When the (100) In3Ga2P5 surface (C2) (4.5 Å film) is calculated with LDA (remark: doubtful: the gap is so narrow that the bands may be crossed or inverted), the calculated minimum direct energy gap is 0.118 eV.
When the (11-20) MgPb3S4 surface (R-3m) (8.1 Å film) is calculated with HISS, the calculated minimum direct energy gap is 2.671 eV.
We ran r2SCAN on the (11-20) In2GaNSb2 surface (P3m1) (10.3 Å film) (remark: doubtful: the gap is so narrow that the bands may be crossed or inverted) and found that its calculated minimum direct energy gap is 0.226 eV.
When the (11-20) InBP2 surface (R3m) (9.1 Å film) is calculated with HSE06, the calculated minimum direct energy gap is 1.342 eV.
When the (001) CsAuSe2S surface (C2/c) (14.1 Å film) is calculated with LDA, the calculated minimum direct energy gap is 1.676 eV.
When arsenic dioxide (Pnma) is calculated with HSE06+D3, the calculated minimum direct energy gap is 5.746 eV.
We ran HISS on RbBi2Br7 (P-1) and found that its calculated minimum direct energy gap is 4.088 eV.
As measured, HGaO2 (Pnma) has a band gap of 4.9 eV (nanostructure, UV-vis absorption). When the (010) alpha-HGaO2 surface (Pnma) (5.9 Å film) is calculated with HSE06, the calculated minimum direct energy gap is 4.761 eV.
When Al2GeSe (I-42d) is calculated with HSE06, the calculated minimum direct energy gap is 2.025 eV.
We ran HSE06 on RbBeI3 (C2/m) and found that its calculated minimum direct energy gap is 4.978 eV.
We ran r2SCAN on SrCuBiSe3 (P21/m) and found that its calculated minimum direct energy gap is 0.911 eV.
We ran HSE06 on a sheet of InSbS4 (P2/m) (3 layers) and found that its calculated minimum direct energy gap is 1.525 eV.
When the (11-20) ZnInAsTe surface (R3m) (8.6 Å film) is calculated with r2SCAN, the calculated minimum direct energy gap is 1.419 eV.
We ran HSE06 on the (010) Cs2TlSb surface (Imm2) (9.4 Å film) and found that its calculated minimum direct energy gap is 0.623 eV.
When the (100) Na2InGaSe4 surface (I-4) (13.4 Å film) is calculated with HSEsol, the calculated minimum direct energy gap is 2.224 eV.
We ran HSE12s on a two-dimensional crystal of Li2TeI6 (R-3) (2 layers) and found that its calculated minimum direct energy gap is 2.745 eV and its hole eff. mass (directional harmonic avg.) is 1.331 m_e.
We ran HSE06 on the (100) surface of AgHg2AlSe4 (I-42m) (6.0 Å film) and found that its calculated minimum direct energy gap is 2.783 eV.
We ran PBEsol on Tl2Se3 (C2/c) and found that its calculated minimum direct energy gap is 0.624 eV.
When the (100) Cd5S2Se3 surface (I-4m2) (4.2 Å film) is calculated with SCAN+rVV10, the calculated minimum direct energy gap is 2.192 eV.
When the (100) matlockite-type BaFI surface (9.2 Å film) is calculated with r2SCAN, the calculated minimum direct energy gap is 4.456 eV.
When a two-dimensional crystal of Hf2ZrS3Se3 (P31m) (2 layers) is calculated with HSE06+D3 (remark: doubtful: the run may have ended in a false, metastable or unconverged electronic or spin state), the calculated minimum direct energy gap is 2.264 eV.
When CdI2 (P63mc) is measured, the smallest direct gap is 3.8 eV (at an unstated temperature, by optical reflectivity, on a single crystal). We ran PBE0@PBE on 2H-CdI2 (P-3m1) and found that its calculated minimum direct energy gap is 4.237 eV.
When AgCuAl2Te4 (I-42m) is calculated with HSEsol, the calculated minimum direct energy gap is 1.399 eV.
When AsSBr (P21/m) is calculated with HSE06+D3, the calculated minimum direct energy gap is 1.956 eV.